formula  space group  functional  result  experiment
Co  Fm-3m  PBEsol  volume 10.5 A^3/atom  volume 11.13 Å³/atom (291 K, diffraction)
VNbC₂  No. 160  PET-OMAD-S (machine-learned potential)  lowest zone-centre optic mode frequency (negative when imaginary) 134.4 cm-1  -
PtCo₃Fe₂  No. 65  SCAN  total magnetic moment per atom 1.96 μB per atom  -
VHf₂N₃  No. 139  PET-OMat-S (machine-learned potential)  volume 11.0 A^3/atom  -